First-principles data

[r²SCAN] Zr2HfCN2 in I4/mmm: stiffness matrix element C33 = 531.0 GPa, stiffness matrix element C44 = 164.2 GPa, intraband plasma frequency ωp (isotropic average) = 6.788 eV, in-plane Drude plasma frequency = 7.274 eV, ωp ∥ c = 5.693 eV, direction-averaged ρλ = 10.19 10⁻¹⁶ Ω m²
[GGA-PBEsol] In3N2P in P3m1 (remark: doubtful): intraband plasma frequency ωp (isotropic average) = 1.817 eV, in-plane Drude plasma frequency = 2.027 eV, ωp ∥ c = 1.298 eV, ρλ figure of merit for c-axis transport = 123.8 10⁻¹⁶ Ω m²
[HSE] LiZnP in No. 216, under an applied pressure of 4 GPa: computed lowest direct bandgap = 2.924 eV
[GGA-PBEsol] SnB3 in No. 166: room-temperature resistivity = 14 μΩ-cm
[GW (G0W0 from PBE)] Mg3P2 in No. 164: computed lowest direct bandgap = 2.537 eV [measured: Mg3P2 (Ia-3): band gap = 1.6 eV (approximate value)]
[Stillinger-Weber (force field)] ordered ZnS0.5Te0.5 in No. 156, -3% biaxial strain parallel to (0001): volume = 24 A^3/atom
[r²SCAN] CrB-type NbB: DOS within ~0.2 eV of EF = 0.227 states/eV per atom, average vF = 6.101 10⁵ m/s, intraband plasma frequency ωp (isotropic average) = 4.931 eV, direction-averaged ρλ = 14.11 10⁻¹⁶ Ω m²
[GGA-PBEsol] CsCl-type RhIn in Pm-3m: volume = 16 A^3/atom [measured: volume = 16.32 Å³/atom (diffraction)]
[GGA-PBEsol] CoAuAl2 in No. 225 (remark: without LO-TO splitting): highest-frequency Γ mode without LO–TO splitting = 298 cm⁻¹
[PET-OMAD-S (machine-learned potential)] Cu2TlS2 in No. 139 (remark: without LO-TO splitting): highest-frequency Γ mode without LO–TO splitting = 286 cm⁻¹
[HSE06@PBE] ordered Ga0.5Al0.5N in No. 156, -2.4% biaxial strain parallel to (0001): computed lowest direct bandgap = 4.304 eV
[r²SCAN] HfMoVC2 in No. 160: computed band-gap energy = 0.0 eV
[r²SCAN] NbCu in P63/mmc: E_form = 0.6 eV/atom
[r²SCAN] CsCl-type VRu, +3.6% [001]/[110] shear strain: DOS within ~0.2 eV of EF = 1.494 states/eV per atom, average vF = 3.207 10⁵ m/s, intraband plasma frequency ωp (isotropic average) = 6.015 eV, direction-averaged ρλ = 5.114 10⁻¹⁶ Ω m², total energy per atom referenced to zero strain = 6.131 meV/atom, shear stress = 3.893 GPa
[GGA-PBEsol] B2 TiRu in No. 221: calculated density = 8.758 g/cc, average distance from each atom to its closest neighbor = 2.637 Å, a-axis lattice constant = 3.045 Å, Ti-site bond length averaged over the 8 nearest neighbours = 2.637 Å [measured: a = 3.067 Å (B2)]
[GGA-PBE] WMoCAl in No. 156: volume = 13 A^3/atom